Simulation summary

When Hf4CN3 (space group No. 47) is calculated with DFT-PBEsol (remark: doubtful: it includes the strain energy of another functional's geometry), the energy of formation is -1.76 eV per atom.

We ran DFT (LDA) on RuIr3O8 (space group No. 148) (remark: doubtful: it includes the strain energy of another functional's geometry) and found that its energy of formation is -1.18 eV per atom.

When a freestanding sheet of LuNbSe6 is calculated with DFT-PBEsol, the energy of formation is -0.85 eV per atom.

In experiments on Al2O3 (R-3c), the formation enthalpy is -1675.7 kJ/mol (α). When α-alumina is calculated with DFT-r2SCAN (remark: doubtful: it includes the strain energy of another functional's geometry), the energy of formation is -3.30 eV per atom.

When Nd2FeAs2 (space group No. 72) is calculated with DFT-PBE, the energy of formation is -0.94 eV per atom.

We ran r²SCAN+rVV10 on ordered Ge0.375Si0.625 (space group No. 8) (remark: doubtful: it includes the strain energy of another functional's geometry) and found that its energy of formation is 0.01 eV per atom.

We ran DFT (LDA) on Hf3Nb3Si2 (space group No. 155) (remark: doubtful: it includes the strain energy of another functional's geometry) and found that its energy of formation is -0.34 eV per atom.

When ScMn4Al8 (space group I4/mmm) is calculated with SevenNet-0 (machine-learned potential), the energy of formation is -0.36 eV per atom.

When antiperovskite Co3SnC is calculated with SevenNet-l3i5 (machine-learned potential), the energy of formation is -0.02 eV per atom.

When VNi3Si8 (space group No. 65) is calculated with DFT-PBEsol (remark: doubtful: it includes the strain energy of another functional's geometry), the energy of formation is -0.31 eV per atom.

When Sc2Y2AlN5 (space group No. 160) is calculated with r²SCAN+rVV10 (remark: doubtful: it includes the strain energy of another functional's geometry), the energy of formation is -1.92 eV per atom.

We ran DFT-PBE on Nb2Fe3Ge (space group No. 194) and found that its energy of formation is -0.29 eV per atom.

We ran DFT-PBEsol on HfVS4 (space group No. 115) and found that its energy of formation is -0.90 eV per atom.

When hafnium germanate (space group No. 166) is calculated with DFT-r2SCAN, the energy of formation is -2.65 eV per atom.

When LiNiGe3O8 (space group No. 7) is calculated with PBE+U, the energy of formation is -1.86 eV per atom.

In the lab, CdS (greenockite, P63mc) shows a formation enthalpy of -0.839 eV/atom (298.15 K). When cadmium sulfide (space group No. 36) is calculated with PET-OMat-S (machine-learned potential), the energy of formation is -0.65 eV per atom.

When MgTe (P63mc) is measured, the formation enthalpy is -208 kJ/mol (powder, tabulated experimental enthalpy). We ran DFT (LDA) on magnesium telluride (space group No. 216) and found that its energy of formation is -0.84 eV per atom.

When Pb2FeSe2Te (space group No. 156) is calculated with MACE-MPA-0 (machine-learned potential), the energy of formation is -0.25 eV per atom.

We ran PET-OMAD-S (machine-learned potential) on V6AsN2 (space group No. 149) and found that its energy of formation is -0.63 eV per atom.

We ran DFT (LDA) on W2SnGeO8 (space group Cmm2) (remark: doubtful: it includes the strain energy of another functional's geometry) and found that its energy of formation is -2.19 eV per atom.

When NaYBi6 (space group P4/mmm) is calculated with PET-OMAD-S (machine-learned potential), the energy of formation is -0.32 eV per atom.

When A15 Cr3Pt (space group No. 223) (started as Pm-3n) is calculated with PET-OMat-S (machine-learned potential), the energy of formation is 0.00 eV per atom.

When GaSbTe3 (space group No. 160) is calculated with r²SCAN+rVV10 (remark: doubtful: it includes the strain energy of another functional's geometry), the energy of formation is -0.15 eV per atom.

We ran PBE+U on BaNi2Ga2O7 (space group C2/c) and found that its energy of formation is -1.84 eV per atom.